Computed values

Crystal & Space group & System & expt. & Theory & Remark & Result \\
\hline
Cu2Al2SeS3 & C2 & - & - & perturbation theory (r2SCAN) & - & electronic permittivity, as AMSET was given it 6.2 \\
Mg2CdTeSe2 & Cmc21 & - & - & strained cells' levels (r2SCAN, without spin-orbit coupling) & - & electrons' deformation potential 3.6 eV \\
monoclinic bismuth scandium sulfide (BiSc₃S₆) & P2₁/m & - & - & phonons at Γ and the response to a field (r2SCAN+rVV10) & - & static permittivity, as AMSET was given it 40.6; polar phonon's effective energy 30 meV \\
beta′-Ni₂TiAl & - & - & - & r²SCAN & - & energy of formation -0.64 eV/atom \\
CuPt-ordered GaAs₀.₅P₀.₅ & - & - & GaAs0.5P0.5 (alloy, F-43m): band gap = 2.0 eV (300 K) & HSE06 & - & calculated band gap 1.86 eV \\
zinc metasilicate ilmenite & - & - & ZnSiO3 (C2/c): volume = 11.05 Å³/atom (diffraction) & r²SCAN & - & volume 9.0 Å³/atom \\
rhombohedral manganese aluminum chromium selenide (Mn₂AlCr₃Se₈) & R3̄m & (0001) face & - & r²SCAN & - & surface energy 0.76 J/m2 \\
Pd2AgGa & P4/mmm & - & - & r²SCAN & - & phonon-limited resistivity at 300 K along the best direction in r2SCAN 4.16 μΩ cm; ratio of the highest to the lowest resistivity by direction in r2SCAN 1.47; phonon-limited resistivity at 77 K by Ziman's formula in r2SCAN 0.96 μΩ cm; rise of the phonon-limited resistivity with temperature at 300 K 0.353 % per K; Drude lifetime of the electrons at 300 K in r2SCAN 20.3 fs; plasma energy in r2SCAN 6.75 eV \\
tetragonal ordered Mg₀.₇₅Cd₀.₂₅Te & P4̄m2 & - & - & r2SCAN+rVV10, harmonic & - & root-mean-square displacement of Te along one axis at 298 K by r2SCAN with dispersion forces 0.1296 Å \\
Tb2Ti2O5S2 & I4/mmm & - & - & HSE06 & - & static permittivity 34.3 \\
monoclinic tin tantalum oxide (SnTaO₃) & C2 & - & - & r²SCAN & - & shear modulus 37 GPa; Young's modulus 95 GPa \\
hexagonal intermetallic PrPdSn & P6̄2m & - & - & r2SCAN with the coupling to phonons & - & Sommerfeld coefficient γ in r2SCAN 2.71 mJ/(mol K²) \\
CaNiRuB2 & Fdd2 & - & - & r²SCAN & - & ratio of the second-greatest to the greatest of the three principal plasma energies 0.80; share of sunlight that a flat surface absorbs 49 %; transmittance of daylight through a film 10 nm thick 24 %; plasmonic quality −ε1/ε2 at 633 nm 0.00; reflectance at 633 nm 50 %; contrast of the reflectance between polarisations at 633 nm 2 points \\
trigonal strontium aluminum hydride (SrAl₂H₂) & P3̄m1 & - & - & r²SCAN & - & root-mean-square Fermi velocity 5.03 10⁵ m/s; plasma frequency along a 1.47 eV; plasma frequency along b 1.47 eV; plasma frequency along c 1.17 eV \\
tetragonal intermetallic Mn₃FeAl₄ & P4/mmm & - & - & r2SCAN+DMFT at 600 K with a fixed double counting, paramagnetic, with an assumed rate for phonons & - & paramagnet's resistivity at 600 K by DMFT 137 μΩ cm; paramagnet's Seebeck coefficient at 600 K by DMFT 1 μV/K \\
corundum-type indium oxide & - & - & In2O3 (Ia-3): thermal conductivity = 15 W/(m K) (single crystal, 300 K) & Boltzmann equation in r2SCAN & - & share of the lattice thermal conductivity that is tunnelling between modes at 300 K by the Boltzmann equation in r2SCAN 1.91 %; ratio of the best direction's lattice thermal conductivity to the worst's at 300 K by the Boltzmann equation in r2SCAN 1.01; lattice thermal conductivity in its worst direction at 300 K by the Boltzmann equation in r2SCAN 15.96 W/(m K); mean width of the phonons, as a share of their frequency, at 300 K by the Boltzmann equation in r2SCAN 1.82 %; mean lattice thermal conductivity in r2SCAN at 300 K 16.0 W/(m K) \\
monoclinic ordered SiTe₀.₅Se₀.₅ & Pm & - & - & r2SCAN+rVV10 & - & volume 24.5 Å³/atom \\
orthorhombic CuGaSeS & Pmm2 & temperature: 300 & - & Boltzmann equation in the hybrid HSE06 & - & mean lattice thermal conductivity in HSE06 at 300 K 8.82 W/(m K); lattice thermal conductivity in its worst direction at 300 K by the Boltzmann equation in HSE06 7.26 W/(m K); ratio of the best direction's lattice thermal conductivity to the worst's at 300 K by the Boltzmann equation in HSE06 1.41; mean width of the phonons, as a share of their frequency, at 300 K by the Boltzmann equation in HSE06 2.00 %; share of the lattice thermal conductivity that is tunnelling between modes at 300 K by the Boltzmann equation in HSE06 0.76 % \\
Cr2P4O13 & P21/c & - & - & r2SCAN+U & - & shear modulus 58 GPa; Young's modulus 136 GPa \\
wolframite-type scandium niobate & P2/c & temperature: 300, mass of: Sc, mass: 175.0 & - & Boltzmann equation in the hybrid HSE06, with Sc's mass set to 175 & - & share of the lattice thermal conductivity that is tunnelling between modes at 300 K by the Boltzmann equation in HSE06, with one element's mass changed 4.97 %; share of the heat-carrying phonons' scattering that is by four-phonon collisions at 300 K by the Boltzmann equation in HSE06, with one element's mass changed 4.5 %; free path beyond which half of the heat is carried at 300 K by the Boltzmann equation in HSE06, with one element's mass changed 32.5 nm; lattice thermal conductivity along a at 300 K by the Boltzmann equation in HSE06, with one element's mass changed 7.72 W/(m K); lattice thermal conductivity along b at 300 K by the Boltzmann equation in HSE06, with one element's mass changed 4.64 W/(m K); lattice thermal conductivity along c at 300 K by the Boltzmann equation in HSE06, with one element's mass changed 9.48 W/(m K) \\
orthorhombic lutetium molybdenum silicide (LuMoSi) & Pnma & - & - & r²SCAN & - & bulk modulus 139 GPa \\
tetragonal terbium scandium germanide (TbScGe) & I4/mmm & - & - & r²SCAN & - & volume 23.3 Å³/atom \\
orthorhombic intermetallic Ho₂Mg & Cmcm & - & - & r2SCAN+rVV10 & 4f moments left out & net moment 0.00 μB/atom \\
orthorhombic ordered In₀.₅Al₀.₅N & Pmc2₁ & - & - & r²SCAN & - & lattice thermal conductivity along a at 300 K by the Boltzmann equation in r2SCAN 97.33 W/(m K); lattice thermal conductivity along b at 300 K by the Boltzmann equation in r2SCAN 62.57 W/(m K); lattice thermal conductivity along c at 300 K by the Boltzmann equation in r2SCAN 65.95 W/(m K); free path beyond which half of the heat is carried at 300 K by the Boltzmann equation in r2SCAN 421.2 nm; mean lattice thermal conductivity with one isotope of each element at 300 K by the Boltzmann equation in r2SCAN 75.77 W/(m K); share of the heat-carrying phonons' scattering that is by four-phonon collisions at 300 K by the Boltzmann equation in r2SCAN 4.0 % \\
monoclinic copper titanium selenide (Cu₂TiSe₃) & C2/m & - & - & r2SCAN+rVV10 & - & volume 19.1 Å³/atom \\
ThGeO4 & I41/amd & - & - & r²SCAN & - & electronic permittivity by r2SCAN 3.73 \\
Mg2HgS3 & Cmc21 & - & - & HSE06 & - & calculated band gap 3.02 eV \\
orthorhombic intermetallic CaPdIn & Pnma & - & - & r2SCAN with the coupling to phonons & - & Sommerfeld coefficient γ in r2SCAN, with any correction for spin-orbit coupling 4.01 mJ/(mol K²) \\
orthorhombic intermetallic TaVW & Imma & - & - & r2SCAN+rVV10 & - & shear modulus 106 GPa; Young's modulus 277 GPa \\
orthorhombic Bi₂ScS₄Br(101) slab & Pnma & - & - & r2SCAN+rVV10 & - & surface energy 0.25 J/m2 \\
hexagonal tungsten nitride (W₅N₆) & P6₃/mcm & (112̄0) face & - & r2SCAN+rVV10 & - & surface energy 3.16 J/m2 \\
tetragonal Nb₅Si₂As & I4/mcm & - & - & phonons alone in r2SCAN, at 300 K & - & mean free path of electrons at 300 K in r2SCAN, with any correction for spin-orbit coupling 4.9 nm; phonon-limited resistivity at 300 K in r2SCAN, with any correction for spin-orbit coupling 26.85 μΩ cm \\